Computed values

CO2 (space group Pbcn) / vdW-DF3-opt2 (remark: without LO-TO splitting) / top zone-centre optical mode: 2344 cm⁻¹; vs experimental value: CO2 (alpha-CO2 (cubic), Pa-3): highest zone-centre phonon = 2344 cm⁻¹ (film, 65 K, infrared transmission spectroscopy)
Cd2Zn2Se3Te (space group C2), -1% (001) biaxial strain / mBEEF (remark: doubtful: the result may have an error that comes from the set-up or the analysis) / hole effective mass (harmonic mean over directions): 0.285 m₀
HfTa2C (space group Amm2) / SevenNet-l3i5 (machine-learned potential) / volume per atom: 16 Å³ per atom
Zr7Te (space group Fm-3m) / GGA-PBEsol / volume per atom: 22 Å³ per atom
MgZnCo4S8 (space group F-43m), -2% (111) biaxial strain / GGA-PBEsol / volume per atom: 15 Å³ per atom
CaCdMo2O8 (space group I-4) / LDA / me*: 1.11 m₀
Mg2AgGaTe3Se (space group P1) / HSE / density: 4.681 g cm⁻³ / nearest-neighbor distance averaged over all atoms: 2.585 Å
Pt5PbP (space group P4/mmm), -1.2% (110) biaxial strain / HSEsol+SOC / calculated Eg: 0.0 eV
CsAgZnSe2 (space group Cmme) / GGA-PBEsol / polycrystalline shear wave velocity: 1.289 km/s / Debye temperature ΘD from the average sound velocity: 141.2 K
Au3Cu (space group Pmmn) / r²SCAN / maximum distance from Cu to its first-shell neighbors: 2.861 Å
Zr2OF5 (space group I4/mmm) / r²SCAN / reflectivity R(λ = 589 nm): 0.728 % / optical constant n at 589 nm: 1.063 / extinction coefficient k at 589 nm: 0.165 / optical constant n at 193 nm: 1.817 / extinction coefficient k at 193 nm: 0.449
Ba2Pd4AuSb3 (space group P-4m2) / optPBE-vdW / heat of formation: -0.7 eV per atom